{"compound": "modified spinel cobalt(II) orthosilicate", "method": "r2SCAN+U", "magnetic moment [μB per atom]": 0.00}
{"compound": "KCoO2", "space_group": "Pna21", "method": "r2SCAN+U", "volume [Å³ per atom]": 15.3, "experimental value": "KCoO2 (P4/nmm): volume = 14.36 Å³/atom (diffraction)"}
{"compound": "LiMnF4", "space_group": "P1", "method": "r2SCAN+U", "calculated band gap [eV]": 1.45}
{"compound": "LiMnPd3O5", "space_group": "F222", "method": "r2SCAN+U", "formation energy [eV per atom]": -1.21}
{"compound": "K2NaAlH5", "space_group": "Amm2", "method": "G0W0@r2SCAN", "calculated least direct gap by G0W0 with spin-orbit coupling [eV]": 1.77, "calculated excess of the least direct gap over the band gap by G0W0 with spin-orbit coupling [eV]": 0.00}
{"compound": "Lu2C", "space_group": "R-3m", "method": "r²SCAN", "shear modulus [GPa]": 44, "Young's modulus [GPa]": 111}
{"compound": "CaNiSi", "space_group": "P4/nmm", "method": "r²SCAN", "formation energy [eV per atom]": -0.58}
{"compound": "LiCaBi", "space_group": "Pnma", "method": "PBE", "density [g/cm³]": 5.37, "cohesive energy [eV/atom]": 2.84}
{"compound": "titanium oxydifluoride (TiOF2)", "space_group": "P4/mbm", "method": "AFQMC on the volume (with the RPA's size correction and r2SCAN+rVV10's curve)", "volume by AFQMC [Å³ per atom]": 13.36, "bulk modulus by AFQMC [GPa]": 62}
{"compound": "Si7P3H13", "space_group": "R3m", "method": "r²SCAN", "magnetic moment [μB per atom]": 0.00}
{"compound": "ferrous titanate (FeTiO3)", "space_group": "Cc", "method": "r2SCAN+U+rVV10", "density [g/cm³]": 4.83, "experimental value": "FeTiO3 (ilmenite, R-3): density = 4.82 g/cm³"}
{"compound": "CuPdO2", "space_group": "I4122", "method": "r²SCAN", "density [g/cm³]": 7.24, "cohesive energy [eV/atom]": 4.13}
{"compound": "rubidium hexafluorohafnate (Rb2HfF6)", "space_group": "Fm-3m", "method": "PBE", "formation energy [eV per atom]": -3.39}
{"compound": "BaZn2P2", "space_group": "Pnma", "method": "PBE", "density [g/cm³]": 5.09, "energy above competing phases [meV/atom]": -122, "cohesive energy [eV/atom]": 2.93}
{"compound": "Na2PS3", "space_group": "C2/m", "method": "r²SCAN", "volume [Å³ per atom]": 22.7}
{"compound": "KNaLaNbO5", "space_group": "P4/nmm", "method": "HSE06", "calculated band gap [eV]": 5.07}
{"compound": "Li2CuFeO4", "space_group": "P21/m", "method": "r2SCAN+U", "volume [Å³ per atom]": 8.8}
{"compound": "CaZnNH", "space_group": "P3m1", "method": "HSE06", "calculated band gap [eV]": 2.86}
{"compound": "Mn3W2Cl12", "space_group": "P31m", "method": "r2SCAN+U+rVV10", "largest atomic moment [μB]": 4.44, "magnetisation [T]": 0.14, "lead of parallel spins over the best other order [meV per magnetic atom]": -133}
{"compound": "RbCr5Te6Se2", "space_group": "C2/m", "method": "r²SCAN", "calculated band gap [eV]": 0.10}
{"compound": "Cs2Th2O5", "space_group": "C2/m", "method": "r2SCAN+rVV10", "formation energy [eV per atom]": -3.17}
{"compound": "Rb2ThF6", "space_group": "P-62m", "method": "r2SCAN+rVV10", "shear modulus [GPa]": 22, "Young's modulus [GPa]": 58}
{"compound": "Sr3Fe2O5I2", "space_group": "I4/mmm", "method": "r²SCAN", "volume [Å³ per atom]": 19.0}
{"compound": "C20Sb3O2F5", "space_group": "P1", "method": "r2SCAN+rVV10", "density [g/cm³]": 3.05, "energy above competing phases [meV/atom]": 37, "cohesive energy [eV/atom]": 6.45}
{"compound": "NiTeO4", "space_group": "I41md", "method": "r2SCAN+U", "largest altermagnetic splitting [eV]": 0.56, "mean altermagnetic splitting [eV]": 0.114}
{"compound": "ScFeCo", "space_group": "Imma", "method": "PBE", "density [g/cm³]": 6.29, "energy above competing phases [meV/atom]": -6, "cohesive energy [eV/atom]": 5.01, "states at Fermi level [per eV per atom]": 0.88}
{"compound": "LiBeSb", "space_group": "F-43m", "method": "HSE06, on r2SCAN's cells", "HSE06 gap's change for 1% of stretch in the plane [meV]": -76}
{"compound": "RbCeSe4", "space_group": "P4/nbm", "method": "r²SCAN", "largest atomic moment [μB]": 0.96, "magnetisation [T]": 0.06, "lead of parallel spins over the best other order [meV per magnetic atom]": 0.0}
{"compound": "dithallium tritelluride (Tl2Te3)", "space_group": "C2/c", "method": "HSE06", "calculated least direct gap [eV]": 1.10, "experimental value": "band gap = 0.7 eV"}
{"compound": "CsCaRh4As4", "space_group": "P4/mmm", "method": "r²SCAN", "shear modulus [GPa]": 25.5, "Young's modulus [GPa]": 67.3}
{"compound": "Li5Hg2As3Se12", "space_group": "I-4", "method": "PBEsol", "magnetic moment [μB per atom]": 0.00}
{"compound": "CaMg4CdN4", "space_group": "P-3m1", "system": "start: r²SCAN", "method": "G0W0@r2SCAN", "least direct gap by G0W0 from r2SCAN [eV]": 2.66, "excess of the least direct gap over the band gap by G0W0 from r2SCAN [eV]": 0.05}